Relaxed structures from a DFT study of Ag on Si's site in Si2ON2 (Cmc21)

They can include metastable forms and reference structures, such as a clean host or a free molecule. Learned potentials proposed many of the starting structures, and made any amorphous part.

A periodic cell (AgN32O16Si31, charge -5), relaxed in DD-RSH-CAM with forces of up to 0.33 eV/Å left:
80
Lattice="8.8846 -5.5009 0 -8.8846 -5.5009 0 0 -5.5009 -9.712" pbc="T T T"
O 4.542 -12.526 -9.654
Si -1.572 -10.222 -9.682
Si -2.781 -7.396 -9.705
O -4.531 -12.512 -9.631
Si 7.458 -10.031 -9.55
O 0.024 -9.987 -9.502
N 6.11 -8.958 -9.056
N 2.053 -11.694 -8.995
N 2.543 -8.978 -9.013
N -6.126 -8.873 -8.959
N -2.009 -11.724 -8.949
N 6.958 -11.688 -8.947
N -2.452 -8.947 -8.947
N 1.811 -6.34 -8.946
O 7.774 -9.886 -7.734
Si -5.933 -9.096 -7.363
Si 1.535 -6.316 -7.355
Si -1.529 -11.88 -7.303
Si 1.661 -11.841 -7.336
Si 6.177 -9.203 -7.321
Si -2.803 -9.058 -7.261
Si 2.933 -9.038 -7.334
Si -1.526 -6.058 -7.277
O 0.068 -12.059 -7.162
O 4.491 -9.164 -7.08
O -4.364 -9.362 -6.966
O -0.006 -6.525 -6.876
N 2.502 -13.107 -6.553
N -6.84 -10.34 -6.553
N 2.059 -10.339 -6.569
N -2.317 -13.166 -6.505
N -1.927 -10.376 -6.539
N -2.363 -7.6 -6.524
N 2.43 -7.586 -6.542
N 6.344 -10.572 -6.185
Si -1.531 -10.207 -4.872
Si 1.654 -10.205 -4.893
Si -6.015 -7.485 -4.907
Si 6.081 -7.473 -4.881
Si -2.832 -7.45 -4.9
Si 2.901 -7.44 -4.927
Si 1.54 -4.721 -4.937
Si -1.686 -4.77 -4.795
O -0.063 -4.508 -4.763
O 0.058 -9.931 -4.715
O -4.431 -7.266 -4.664
O 4.493 -7.159 -4.737
N 1.974 -11.742 -4.2
N 2.561 -8.929 -4.172
N -1.95 -11.7 -4.12
N -6.495 -8.956 -4.13
N -2.422 -8.952 -4.111
N 1.993 -6.194 -4.124
N 6.487 -8.917 -4.023
N -1.979 -6.251 -3.993
Si 2.913 -9.105 -2.474
Si 1.618 -6.354 -2.452
Si -7.291 -6.284 -2.488
Si 2.821 -3.561 -2.47
Si -2.872 -9.127 -2.44
Si -1.561 -6.387 -2.371
Si 7.319 -6.29 -2.424
Si -2.799 -3.566 -2.384
O 0.009 -12.095 -2.347
O -4.483 -9.306 -2.344
O 4.514 -9.29 -2.24
O 0.034 -6.615 -2.22
N 2.057 -10.348 -1.931
N -2.097 -10.39 -1.691
N -6.482 -7.605 -1.712
N -2.493 -7.612 -1.665
N 2.552 -7.566 -1.724
N 1.968 -4.842 -1.699
N 6.543 -7.615 -1.639
N -1.949 -4.868 -1.633
Ag 0.839 -9.675 -0.114
Si -2.993 -7.461 -0.019
Si 2.985 -7.466 -0.031
Si 1.624 -4.709 -0.017
Si 2.765 -1.878 -0.024

A periodic cell (AgN32O16Si31, charge -1, net moment 2 μB), relaxed in DD-RSH-CAM:
80
Lattice="8.8846 -5.5009 0 -8.8846 -5.5009 0 0 -5.5009 -9.712" pbc="T T T"
Si -2.978 -12.877 -9.695
Si -1.562 -10.178 -9.684
Si -2.837 -7.409 -9.694
O 4.48 -12.587 -9.605
O -4.535 -12.497 -9.572
Si 7.155 -10.079 -9.564
O 0.025 -9.956 -9.496
N 1.984 -11.736 -8.983
N 2.526 -8.995 -8.981
N -6.146 -8.933 -8.952
N 1.779 -6.423 -8.953
O -0.391 -15.057 -8.922
N -2.018 -11.663 -8.924
N 6.852 -11.645 -8.895
N -2.435 -8.904 -8.918
N 6.066 -8.9 -8.933
Si 1.588 -11.881 -7.317
Si -1.564 -11.817 -7.274
Si -5.955 -9.119 -7.301
Si 2.823 -9.086 -7.289
Si 1.517 -6.338 -7.293
Si -2.829 -9.058 -7.248
Si 5.921 -9.023 -7.233
Si -1.607 -6.267 -7.249
O 0.006 -12.12 -7.107
O -4.385 -9.363 -6.984
O -0.049 -6.528 -6.966
O 4.373 -9.297 -6.917
N 1.957 -10.372 -6.563
N 2.486 -13.128 -6.547
N -2.468 -13.043 -6.491
N -6.861 -10.371 -6.549
N -1.92 -10.31 -6.495
N 6.819 -10.293 -6.486
N -2.454 -7.56 -6.486
N 2.398 -7.604 -6.531
Si 1.616 -10.229 -4.884
Si -6.003 -7.5 -4.897
Si 2.882 -7.462 -4.898
Si -1.575 -4.655 -4.855
Si 1.591 -4.733 -4.895
Si -1.529 -10.158 -4.829
Si -2.851 -7.419 -4.829
Si 6.04 -7.384 -4.824
O 4.453 -7.143 -4.671
O 0.015 -4.447 -4.7
O 0.05 -9.921 -4.63
O -4.436 -7.216 -4.64
N 1.957 -11.768 -4.191
N 2.552 -8.973 -4.166
N -6.391 -8.997 -4.126
N -2.391 -8.89 -4.051
N 6.508 -8.863 -4.067
N 1.971 -6.227 -4.116
N -2.007 -6.132 -4.064
N -1.979 -11.622 -4.036
Si 2.964 -9.107 -2.499
Si -7.237 -6.371 -2.508
Si 1.578 -6.381 -2.453
Si 2.887 -3.64 -2.462
Si -2.837 -9.054 -2.396
Si -1.583 -6.307 -2.408
Si 7.365 -6.26 -2.373
Si -2.768 -3.515 -2.411
O -4.412 -9.379 -2.254
O 4.547 -9.223 -2.255
O 0.055 -12.033 -2.244
O -0.008 -6.613 -2.242
N 2.221 -10.449 -1.899
N -6.438 -7.671 -1.713
N 2.462 -7.641 -1.701
N 2.001 -4.894 -1.685
N -1.934 -10.275 -1.579
N -2.497 -7.543 -1.632
N 6.529 -7.548 -1.619
N -1.938 -4.805 -1.639
Ag 1.235 -10.082 -0.195
Si 2.822 -1.968 -0.051
Si 2.92 -7.466 -0.045
Si 1.602 -4.738 -0.019

A periodic cell (AgN32O16Si31, net moment 3 μB), relaxed in DD-RSH-CAM with forces of up to 0.34 eV/Å left:
80
Lattice="8.8846 -5.5009 0 -8.8846 -5.5009 0 0 -5.5009 -9.712" pbc="T T T"
Si -1.566 -10.183 -9.7
Si 7.06 -10.132 -9.68
O -4.518 -12.54 -9.57
O 4.516 -12.511 -9.599
O 0.014 -9.942 -9.491
O -0.463 -14.874 -9.229
N 1.993 -11.714 -8.964
N 2.516 -8.99 -8.967
N -2.006 -11.674 -8.939
N 6.922 -11.657 -8.933
N -6.071 -8.873 -8.919
N -2.452 -8.914 -8.931
N 6.135 -8.904 -8.936
N 1.808 -6.417 -8.934
Si 1.589 -11.866 -7.3
Si -1.556 -11.825 -7.286
Si -5.913 -9.089 -7.261
Si -2.816 -9.064 -7.255
Si 2.831 -9.092 -7.277
Si -1.582 -6.278 -7.262
Si 1.552 -6.343 -7.262
Si 5.94 -9.038 -7.23
O 0.011 -12.145 -7.113
O 4.39 -9.328 -6.956
O -0.022 -6.524 -6.987
O -4.361 -9.368 -6.931
N -6.856 -10.348 -6.552
N -2.472 -13.053 -6.511
N 2.495 -13.104 -6.525
N 1.95 -10.359 -6.538
N -1.9 -10.316 -6.518
N 6.861 -10.296 -6.512
N -2.445 -7.555 -6.513
N 2.427 -7.605 -6.513
Si 1.596 -10.207 -4.862
Si -6.001 -7.467 -4.873
Si -2.856 -7.419 -4.854
Si 2.884 -7.447 -4.877
Si -1.566 -4.667 -4.861
Si 1.592 -4.711 -4.889
Si -1.537 -10.168 -4.848
Si 6.033 -7.406 -4.843
O 4.455 -7.147 -4.66
O 0.018 -4.433 -4.697
O 0.032 -9.907 -4.615
O -4.432 -7.183 -4.639
N 1.956 -11.737 -4.148
N -1.971 -11.649 -4.077
N -6.411 -8.964 -4.117
N -2.429 -8.907 -4.088
N 2.527 -8.95 -4.141
N 6.473 -8.894 -4.086
N -1.985 -6.153 -4.085
N 1.982 -6.201 -4.107
Si 2.943 -9.065 -2.482
Si -7.301 -6.374 -2.482
Si 2.855 -3.615 -2.456
Si -2.881 -9.05 -2.443
Si 1.579 -6.359 -2.445
Si -1.57 -6.321 -2.426
Si 7.32 -6.298 -2.416
Si -2.802 -3.553 -2.426
O 0.007 -12.039 -2.22
O -4.449 -9.341 -2.248
O 4.512 -9.277 -2.239
O 0.001 -6.623 -2.24
N 2.076 -10.379 -1.908
N -6.461 -7.644 -1.693
N -2.488 -7.563 -1.658
N 2.485 -7.604 -1.678
N 1.981 -4.87 -1.675
N -1.95 -4.827 -1.653
N -2.033 -10.321 -1.644
N 6.501 -7.582 -1.647
Ag 1.367 -10.058 -0.022
Si -2.954 -7.371 -0.013
Si 2.961 -7.405 -0.029
Si 1.586 -4.726 -0.009
Si 2.831 -1.984 -0.039
Si -2.824 -1.923 -0.003

A periodic cell (AgN32O16Si31, charge +1), relaxed in HSE06:
80
Lattice="8.8846 -5.5009 0 -8.8846 -5.5009 0 0 -5.5009 -9.712" pbc="T T T"
Si -2.961 -12.858 -9.689
Si -1.55 -10.178 -9.689
Si -2.819 -7.423 -9.703
Si 7.143 -10.086 -9.574
O 4.481 -12.61 -9.541
O -4.535 -12.441 -9.502
O 0.029 -9.883 -9.45
N 2.566 -14.385 -8.958
N 1.955 -11.73 -8.983
N 2.534 -8.988 -8.986
N 1.792 -6.361 -9.007
O -0.362 -15.011 -8.931
N -1.983 -11.669 -8.927
N 6.885 -11.652 -8.915
N -2.444 -8.916 -8.935
N 6.089 -8.896 -8.928
Si 1.569 -11.861 -7.3
Si -1.567 -11.828 -7.264
Si -5.975 -9.108 -7.256
Si -2.827 -9.076 -7.267
Si 2.842 -9.101 -7.284
Si 1.517 -6.356 -7.264
Si -1.621 -6.295 -7.254
Si 5.935 -9.041 -7.217
O 0.003 -12.181 -7.067
O -4.411 -9.443 -7.095
O -0.044 -6.641 -7.035
O 4.385 -9.386 -6.909
N 2.508 -13.103 -6.553
N -6.918 -10.354 -6.571
N 1.916 -10.347 -6.562
N 2.47 -7.581 -6.557
N -2.499 -13.043 -6.492
N -1.909 -10.31 -6.498
N 6.87 -10.301 -6.499
N -2.5 -7.568 -6.502
Si 1.603 -10.2 -4.874
Si -5.984 -7.476 -4.887
Si 2.907 -7.436 -4.895
Si 1.575 -4.713 -4.886
Si -1.526 -10.145 -4.827
Si -2.851 -7.412 -4.828
Si 6.045 -7.376 -4.815
Si -1.573 -4.651 -4.849
O 0.016 -4.369 -4.661
O 0.051 -9.843 -4.579
O -4.434 -7.134 -4.603
O 4.461 -7.07 -4.614
N 1.936 -11.755 -4.18
N 2.592 -8.968 -4.173
N -6.348 -8.997 -4.145
N -2.432 -8.9 -4.059
N 6.461 -8.879 -4.075
N 1.936 -6.228 -4.14
N -1.961 -6.148 -4.076
N -1.926 -11.632 -4.044
Si 3.002 -9.089 -2.511
Si -7.248 -6.417 -2.51
Si 1.554 -6.388 -2.474
Si 2.911 -3.677 -2.475
Si -2.837 -9.058 -2.396
Si -1.577 -6.323 -2.41
Si 7.369 -6.27 -2.378
Si -2.759 -3.535 -2.409
O 0.064 -12.08 -2.156
O -4.401 -9.46 -2.198
O 4.555 -9.309 -2.167
O -0.01 -6.708 -2.2
N 2.185 -10.438 -1.901
N -6.396 -7.684 -1.725
N 2.494 -7.625 -1.721
N 1.968 -4.895 -1.699
N -1.887 -4.806 -1.652
N -1.876 -10.26 -1.586
N -2.534 -7.537 -1.636
N 6.498 -7.543 -1.636
Ag 1.091 -10.066 -0.353
Si 2.923 -7.378 -0.078
Si 2.873 -2.007 -0.075
Si 1.578 -4.721 -0.033

A periodic cell (AgN32O16Si31, charge -1, net moment 2 μB), relaxed in HSE06:
80
Lattice="8.8846 -5.5009 0 -8.8846 -5.5009 0 0 -5.5009 -9.712" pbc="T T T"
Si -2.989 -12.866 -9.697
Si -1.556 -10.167 -9.685
Si -2.84 -7.395 -9.697
O 4.477 -12.518 -9.573
Si 7.169 -10.061 -9.569
O -4.542 -12.432 -9.536
O 0.03 -9.89 -9.456
N 1.952 -11.744 -8.992
N 2.564 -9 -8.994
N -6.122 -8.946 -8.973
N 1.739 -6.42 -8.981
O -0.394 -14.978 -8.898
N -1.989 -11.67 -8.936
N 6.903 -11.643 -8.911
N -2.468 -8.907 -8.93
N 6.037 -8.906 -8.946
Si 1.582 -11.889 -7.317
Si -1.56 -11.828 -7.277
Si -5.951 -9.131 -7.315
Si -2.836 -9.069 -7.252
Si 2.832 -9.098 -7.294
Si 1.514 -6.35 -7.312
Si 5.918 -9.035 -7.236
Si -1.602 -6.277 -7.25
O 0.004 -12.187 -7.067
O -4.386 -9.434 -6.953
O 4.377 -9.371 -6.883
O -0.048 -6.592 -6.931
N 2.522 -13.121 -6.565
N -6.895 -10.365 -6.571
N 1.922 -10.364 -6.573
N 2.439 -7.596 -6.552
N -2.502 -13.037 -6.504
N -1.885 -10.304 -6.51
N 6.848 -10.289 -6.496
N -2.494 -7.554 -6.502
Si 1.612 -10.222 -4.882
Si -5.999 -7.496 -4.903
Si 2.885 -7.453 -4.904
Si 1.59 -4.728 -4.905
Si -1.57 -4.644 -4.856
Si -1.522 -10.145 -4.834
Si -2.859 -7.408 -4.832
Si 6.036 -7.373 -4.826
O 0.021 -4.381 -4.667
O 0.053 -9.849 -4.594
O -4.441 -7.146 -4.601
O 4.45 -7.077 -4.636
N 1.919 -11.781 -4.207
N 2.587 -8.98 -4.181
N -6.356 -9.008 -4.141
N -2.424 -8.895 -4.063
N 6.475 -8.866 -4.077
N 1.938 -6.235 -4.131
N -1.975 -6.138 -4.074
N -1.947 -11.624 -4.049
Si 2.966 -9.114 -2.501
Si -7.244 -6.389 -2.512
Si 1.572 -6.391 -2.458
Si 2.895 -3.654 -2.466
Si -2.839 -9.062 -2.397
Si -1.578 -6.316 -2.408
Si 7.371 -6.265 -2.377
Si -2.771 -3.522 -2.411
O 0.053 -12.106 -2.213
O -4.407 -9.451 -2.223
O 4.547 -9.29 -2.213
O -0.01 -6.685 -2.207
N 2.171 -10.44 -1.913
N -6.4 -7.67 -1.726
N 2.493 -7.632 -1.714
N 1.966 -4.888 -1.699
N -1.901 -4.799 -1.651
N -1.891 -10.262 -1.588
N -2.531 -7.536 -1.645
N 6.498 -7.539 -1.632
Ag 1.22 -10.077 -0.181
Si 2.819 -1.952 -0.051
Si 2.922 -7.461 -0.046
Si 1.601 -4.729 -0.022

A periodic cell (AgN32O16Si31, charge -3), relaxed in r2SCAN with forces of up to 0.15 eV/Å left:
80
Lattice="8.8846 -5.5009 0 -8.8846 -5.5009 0 0 -5.5009 -9.712" pbc="T T T"
Si -3.007 -12.897 -9.706
Si -1.569 -10.176 -9.687
Si -2.847 -7.383 -9.702
O 4.507 -12.39 -9.613
O -4.542 -12.434 -9.546
Si 7.274 -10.072 -9.538
O 0.02 -9.892 -9.461
N 1.962 -11.732 -8.999
N 2.592 -9.01 -9.01
N -6.018 -8.906 -8.981
N 6.021 -8.949 -8.994
N 1.722 -6.397 -8.982
N -1.987 -11.693 -8.949
N 6.952 -11.679 -8.922
N -2.496 -8.918 -8.938
O -0.492 -15.022 -8.533
Si -5.923 -9.108 -7.368
Si 1.532 -6.312 -7.373
Si 1.614 -11.874 -7.324
Si -1.541 -11.842 -7.292
Si 2.833 -9.066 -7.308
Si 5.933 -9.055 -7.274
Si -1.556 -6.269 -7.259
Si -2.84 -9.073 -7.249
O 0.026 -12.161 -7.07
O -4.37 -9.43 -6.876
O 4.384 -9.334 -6.896
O -0.022 -6.558 -6.865
N 2.53 -13.108 -6.563
N -6.865 -10.337 -6.576
N 1.944 -10.346 -6.571
N 2.442 -7.569 -6.559
N -2.466 -13.063 -6.518
N -1.881 -10.319 -6.524
N 6.787 -10.327 -6.474
N -2.453 -7.565 -6.508
Si 1.64 -10.207 -4.869
Si -6.002 -7.484 -4.908
Si 2.885 -7.428 -4.924
Si -1.583 -4.661 -4.861
Si 1.596 -4.706 -4.932
Si -1.513 -10.16 -4.845
Si -2.843 -7.424 -4.845
Si 6.038 -7.389 -4.845
O 4.461 -7.054 -4.663
O 0.009 -4.371 -4.688
O 0.059 -9.853 -4.621
O -4.425 -7.157 -4.613
N 1.941 -11.768 -4.206
N 2.6 -8.942 -4.195
N -1.95 -11.639 -4.065
N -6.375 -8.983 -4.134
N -2.415 -8.913 -4.067
N 6.448 -8.887 -4.079
N -1.962 -6.158 -4.07
N 1.949 -6.205 -4.137
Si 2.901 -9.095 -2.487
Si 1.607 -6.355 -2.458
Si -7.28 -6.329 -2.496
Si 2.878 -3.593 -2.456
Si -2.834 -9.084 -2.394
Si -1.564 -6.326 -2.405
Si 7.363 -6.29 -2.383
Si -2.822 -3.546 -2.412
O 0.025 -12.219 -2.288
O -4.418 -9.426 -2.241
O 4.5 -9.364 -2.222
O 0.014 -6.658 -2.209
N 1.951 -10.32 -1.99
N -6.388 -7.602 -1.725
N -2.512 -7.552 -1.651
N 2.566 -7.559 -1.734
N -1.921 -4.81 -1.653
N 1.952 -4.839 -1.702
N -1.909 -10.294 -1.585
N 6.463 -7.56 -1.648
Ag 0.965 -9.828 -0.227
Si 2.965 -7.462 -0.028
Si 1.615 -4.714 -0.014
Si 2.765 -1.895 -0.015

A periodic cell (AgN32O16Si31, charge +1), relaxed in DD-RSH-CAM with forces of up to 0.14 eV/Å left:
80
Lattice="8.8846 -5.5009 0 -8.8846 -5.5009 0 0 -5.5009 -9.712" pbc="T T T"
Si -2.957 -12.869 -9.686
Si -1.557 -10.187 -9.69
Si -2.814 -7.436 -9.705
O 4.482 -12.695 -9.594
Si 7.122 -10.098 -9.571
O -4.533 -12.503 -9.522
O 0.026 -9.954 -9.496
O -0.356 -15.089 -8.968
N 1.988 -11.726 -8.965
N 2.499 -8.991 -8.97
N 1.825 -6.353 -8.991
N 2.536 -14.381 -8.943
N -2.013 -11.66 -8.919
N 6.834 -11.65 -8.902
N -2.408 -8.909 -8.923
N 6.114 -8.89 -8.918
Si 1.572 -11.853 -7.295
Si -1.574 -11.817 -7.265
Si -2.823 -9.068 -7.266
Si 2.837 -9.09 -7.279
Si -1.626 -6.284 -7.254
Si 1.517 -6.347 -7.252
Si -5.977 -9.1 -7.245
Si 5.939 -9.027 -7.217
O 0.001 -12.111 -7.102
O -4.411 -9.376 -7.136
O -0.047 -6.576 -7.066
O 4.384 -9.314 -6.944
N -6.881 -10.366 -6.551
N 2.47 -13.114 -6.536
N -2.466 -13.048 -6.481
N 1.958 -10.358 -6.545
N -1.944 -10.316 -6.483
N 6.842 -10.303 -6.493
N -2.469 -7.574 -6.492
N 2.427 -7.592 -6.534
Si 1.61 -10.21 -4.872
Si -5.992 -7.487 -4.88
Si 2.903 -7.447 -4.889
Si -1.577 -4.662 -4.852
Si 1.579 -4.723 -4.878
Si -1.531 -10.157 -4.823
Si -2.847 -7.424 -4.829
Si 6.052 -7.387 -4.814
O 0.013 -4.444 -4.694
O 0.05 -9.913 -4.617
O -4.432 -7.213 -4.642
O 4.465 -7.135 -4.649
N 1.983 -11.742 -4.154
N 2.554 -8.961 -4.151
N -6.388 -8.989 -4.126
N 6.5 -8.874 -4.067
N 1.97 -6.222 -4.122
N -1.998 -6.143 -4.069
N -1.949 -11.632 -4.03
N -2.4 -8.895 -4.048
Si 2.998 -9.074 -2.505
Si -7.223 -6.401 -2.497
Si 1.555 -6.376 -2.467
Si 2.901 -3.667 -2.468
Si -2.837 -9.048 -2.396
Si -1.588 -6.312 -2.411
Si 7.372 -6.256 -2.372
Si -2.751 -3.521 -2.412
O 0.083 -11.963 -2.167
O -4.408 -9.393 -2.23
O 4.557 -9.212 -2.221
O -0.014 -6.632 -2.235
N 2.255 -10.448 -1.856
N -6.431 -7.692 -1.704
N 2.446 -7.638 -1.701
N 2.003 -4.905 -1.682
N -1.914 -10.264 -1.577
N 6.551 -7.551 -1.624
N -2.508 -7.541 -1.626
N -1.934 -4.812 -1.641
Ag 1.085 -10.074 -0.389
Si 2.92 -7.385 -0.074
Si 2.87 -2.03 -0.064
Si 1.583 -4.735 -0.026

A periodic cell (AgN32O16Si31, charge -1), relaxed in DD-RSH-CAM with forces of up to 0.11 eV/Å left:
80
Lattice="8.8846 -5.5009 0 -8.8846 -5.5009 0 0 -5.5009 -9.712" pbc="T T T"
Si -2.977 -12.869 -9.687
Si -1.56 -10.165 -9.681
Si -2.845 -7.402 -9.696
O 4.48 -12.56 -9.635
Si 7.177 -10.096 -9.552
O -4.54 -12.534 -9.546
O 0.026 -9.939 -9.5
N 2.641 -14.387 -8.974
N 1.98 -11.718 -8.981
N 2.553 -9.02 -8.987
N 1.731 -6.427 -9.003
O -0.318 -15.129 -8.91
N -2.023 -11.649 -8.921
N 6.852 -11.647 -8.887
N -2.443 -8.896 -8.921
N 6.146 -8.885 -8.915
Si -5.988 -9.101 -7.353
Si 1.586 -11.872 -7.321
Si -1.57 -11.803 -7.271
Si -2.853 -9.052 -7.253
Si 2.834 -9.088 -7.299
Si 1.508 -6.338 -7.349
Si 5.939 -9.02 -7.222
Si -1.602 -6.274 -7.24
O 0 -12.096 -7.107
O -4.41 -9.347 -7.017
O -0.05 -6.534 -6.955
O 4.389 -9.294 -6.932
N -6.869 -10.369 -6.578
N 1.97 -10.369 -6.555
N 2.404 -7.6 -6.553
N 2.47 -13.119 -6.542
N -2.462 -13.036 -6.484
N -1.939 -10.301 -6.49
N 6.83 -10.292 -6.482
N -2.461 -7.56 -6.484
Si 1.622 -10.225 -4.883
Si -5.995 -7.5 -4.901
Si 2.876 -7.456 -4.915
Si -1.563 -4.651 -4.852
Si 1.598 -4.73 -4.924
Si -1.531 -10.152 -4.829
Si -2.847 -7.415 -4.826
Si 6.04 -7.38 -4.82
O 4.451 -7.154 -4.671
O 0.024 -4.439 -4.7
O 0.051 -9.934 -4.632
O -4.429 -7.216 -4.635
N 1.995 -11.746 -4.161
N 2.542 -8.966 -4.15
N -6.386 -8.995 -4.132
N 6.517 -8.857 -4.065
N 1.972 -6.22 -4.13
N -2.004 -6.127 -4.062
N -1.981 -11.615 -4.03
N -2.379 -8.882 -4.041
Si 2.979 -9.072 -2.487
Si -7.217 -6.389 -2.493
Si 1.579 -6.369 -2.467
Si 2.896 -3.645 -2.467
Si -2.829 -9.047 -2.388
Si -1.58 -6.301 -2.406
Si 7.373 -6.253 -2.373
Si -2.756 -3.508 -2.41
O -4.401 -9.388 -2.253
O 4.556 -9.215 -2.259
O 0.072 -11.997 -2.242
O -0.006 -6.614 -2.247
N 2.248 -10.447 -1.842
N -6.425 -7.678 -1.71
N 2.464 -7.622 -1.71
N 1.996 -4.887 -1.693
N -1.905 -10.263 -1.568
N -2.497 -7.535 -1.626
N 6.546 -7.543 -1.617
N -1.935 -4.799 -1.637
Ag 1.18 -10.112 -0.285
Si 2.912 -7.455 -0.034
Si 1.604 -4.731 -0.022
Si 2.794 -1.973 -0.029

A periodic cell (AgN32O16Si31, charge -3), relaxed in r2SCAN with forces of up to 0.24 eV/Å left:
80
Lattice="8.8846 -5.5009 0 -8.8846 -5.5009 0 0 -5.5009 -9.712" pbc="T T T"
Si -3.013 -12.89 -9.704
Si -1.569 -10.169 -9.685
Si -2.841 -7.368 -9.703
O -4.55 -12.424 -9.551
O 4.509 -12.378 -9.639
Si 7.26 -10.052 -9.548
O 0.022 -9.891 -9.453
N 1.954 -11.745 -8.997
N 2.603 -9.023 -9.01
N -5.984 -8.912 -8.983
N 5.998 -8.942 -8.986
N 1.708 -6.414 -8.986
N -1.988 -11.687 -8.946
N 6.955 -11.658 -8.917
N -2.499 -8.907 -8.936
O -0.494 -14.952 -8.603
Si -5.917 -9.114 -7.369
Si 1.529 -6.322 -7.375
Si 1.606 -11.884 -7.32
Si -1.545 -11.841 -7.289
Si 2.831 -9.076 -7.307
Si 5.923 -9.053 -7.267
Si -1.564 -6.271 -7.254
Si -2.842 -9.071 -7.247
O 0.02 -12.177 -7.061
O -4.368 -9.444 -6.865
O 4.379 -9.354 -6.875
O -0.027 -6.564 -6.871
N 2.537 -13.112 -6.564
N 1.927 -10.35 -6.573
N -6.874 -10.34 -6.585
N 2.449 -7.574 -6.56
N -2.486 -13.054 -6.519
N -1.866 -10.309 -6.526
N 6.806 -10.315 -6.479
N -2.474 -7.556 -6.506
Si 1.633 -10.213 -4.869
Si -6.006 -7.49 -4.907
Si 2.884 -7.435 -4.921
Si -1.578 -4.653 -4.859
Si 1.599 -4.715 -4.936
Si -1.513 -10.153 -4.844
Si -2.852 -7.417 -4.839
Si 6.037 -7.382 -4.841
O 4.458 -7.052 -4.652
O 0.016 -4.372 -4.679
O 0.058 -9.841 -4.605
O -4.434 -7.147 -4.6
N 1.92 -11.78 -4.213
N 2.607 -8.954 -4.198
N -1.946 -11.633 -4.065
N -6.367 -8.995 -4.138
N -2.425 -8.909 -4.069
N 6.453 -8.879 -4.079
N -1.963 -6.152 -4.071
N 1.939 -6.215 -4.139
Si 2.914 -9.1 -2.489
Si 1.602 -6.367 -2.457
Si -7.27 -6.339 -2.496
Si 2.876 -3.607 -2.458
Si -2.839 -9.079 -2.394
Si -1.567 -6.325 -2.404
Si 7.369 -6.28 -2.381
Si -2.808 -3.537 -2.41
O 0.032 -12.195 -2.28
O -4.42 -9.432 -2.238
O 4.513 -9.337 -2.218
O 0.008 -6.667 -2.21
N 2.002 -10.347 -1.98
N -6.393 -7.62 -1.724
N 2.558 -7.572 -1.734
N -2.519 -7.548 -1.651
N -1.913 -4.807 -1.653
N 1.947 -4.85 -1.704
N -1.907 -10.283 -1.587
N 6.484 -7.556 -1.644
Ag 0.986 -9.844 -0.24
Si 2.97 -7.465 -0.032
Si 1.616 -4.724 -0.015
Si 2.762 -1.905 -0.016
